Simulation summary

When the (100) surface of Na2BaSiSe4 [I-42m] (7.4 Å film) is calculated with HSE12s, the theoretical smallest direct gap is 3.171 eV.
We ran MS0 on AlSiP3 [Pnma] and found that its theoretical smallest direct gap is 1.800 eV.
Experimentally, bulk As2Se3 (phase not stated) has a smallest direct gap of 2.2 eV (single crystal, optical absorption and photoconduction). When a free-standing 2D crystal of As2Se3 (diarsenic triselenide) [P-3m1] (2-layer slab) is calculated with MS1, the theoretical smallest direct gap is 0.966 eV.
When the (010) facet of Ge3SSeTe [Cm] (t_film = 7.9 Å) is calculated with PBEsol, the theoretical smallest direct gap is 0.842 eV.
When the (10-11) facet of Cs2Sb2Al2O7 [P-3m1] (t_film = 8.7 Å) is calculated with HISS, the theoretical smallest direct gap is 3.511 eV.
When the (11-20) facet of MgCd3S3Se [P3m1] (t_film = 10.4 Å) is calculated with HSE06, the theoretical smallest direct gap is 2.699 eV.
When the (100) surface of SrTcO3 [C2/m] (12.2 Å film) is calculated with LDA, the theoretical smallest direct gap is 0.402 eV.
When LuOBr [R-3m] is calculated with rVV10, the theoretical smallest direct gap is 3.627 eV.
We ran HISS on the (100) facet of Cd5Se2Te3 [Imm2] (t_film = 9.0 Å) and found that its theoretical smallest direct gap is 2.483 eV.
We ran HSE06 on the (010) facet of PbGe2F6 [C2/m] (t_film = 10.4 Å) and found that its theoretical smallest direct gap is 4.762 eV.
When Mg2Al2S3Te2 [P-3m1] is calculated with rev-vdW-DF2, the theoretical smallest direct gap is 2.778 eV.
When Sr2CdAs2 [Cmc21] is calculated with HSE06, the theoretical smallest direct gap is 1.190 eV.
When the (100) surface of Ca2MoN3 [P-1] (9.8 Å film) is calculated with HSE06, the theoretical smallest direct gap is 1.734 eV.
We ran HSE06 on the (11-20) facet of MgPb3S4 [R-3m] (t_film = 4.0 Å) and found that its theoretical smallest direct gap is 3.159 eV.
When the (010) facet of Sr2ZnPBi [P2_1/m] (t_film = 6.7 Å) is calculated with HISS+SOC, the theoretical smallest direct gap is 1.167 eV.
We ran HISS+SOC on Pb4AsI5 [C2/m] and found that its theoretical smallest direct gap is 0.762 eV and its hole mass (harmonic mean over directions) is 0.173 m_e.
We ran r²SCAN on MgCd2SSe2 [Immm] and found that its theoretical smallest direct gap is 0.907 eV.
When SnSiTe3 [C2/m] is calculated with r²SCAN, the theoretical smallest direct gap is 0.546 eV.
We ran r²SCAN on Ga3AlPSb3 [P3m1] and found that its theoretical smallest direct gap is 0.261 eV.
When HfFe4Ge6 [I-42m] is calculated with PBEsol+SOC, the theoretical smallest direct gap is 0.350 eV.
We ran HSE12s on the (110) facet of SrCaSi [F-43m] (t_film = 7.8 Å) and found that its theoretical smallest direct gap is 0.428 eV.
When CdZn2Te3 [Cmc2_1] is calculated with HSEsol, the theoretical smallest direct gap is 1.825 eV.
We ran r²SCAN on the (001) facet of K2UO4 (potassium monouranate) [I4/mmm] (t_film = 13.2 Å) and found that its theoretical smallest direct gap is 2.297 eV.
We ran LAK on the (110) surface of GaNbO4 [Pnc2] (8.5 Å film) and found that its theoretical smallest direct gap is 3.705 eV.
We ran HISS+SOC on Ba4CaF10 [I4/m] and found that its theoretical smallest direct gap is 9.766 eV.
When RbNa4I5 [C2/m] is calculated with r2SCAN+D3(BJ)-ATM, the theoretical smallest direct gap is 4.269 eV.
We ran PBEsol on the (100) facet of RbNa2SbO4 [I-42m] (t_film = 11.9 Å) and found that its theoretical smallest direct gap is 2.444 eV.
When the (010) facet of double perovskite LiLa2NbO6 (t_film = 11.5 Å) is calculated with HISS, the theoretical smallest direct gap is 5.524 eV.
When a sheet of SnPtS2Se2 [Cm] (1 layer) is calculated with LDA, the theoretical smallest direct gap is 1.415 eV.
When the (010) facet of AcBr2I [Cmcm] (t_film = 12.2 Å) is calculated with TASK, the theoretical smallest direct gap is 4.641 eV.
In experiments on bulk HfO2 (monoclinic, P21/c), the smallest direct gap is 5.61 eV (powder, 300 K, diffuse reflectance). We ran GLLB-SC on the (100) facet of t-hafnium(IV) oxide (t_film = 3.6 Å) (remark: doubtful: the cells may differ in a second way, such as a distortion that only some of them made, so their differences needn't come from the stated change) and found that its theoretical smallest direct gap is 6.902 eV.
We ran HSE06+D3 on a free-standing 2D crystal of RhPoBr [C2/m] (1 ML) and found that its theoretical smallest direct gap is 2.205 eV.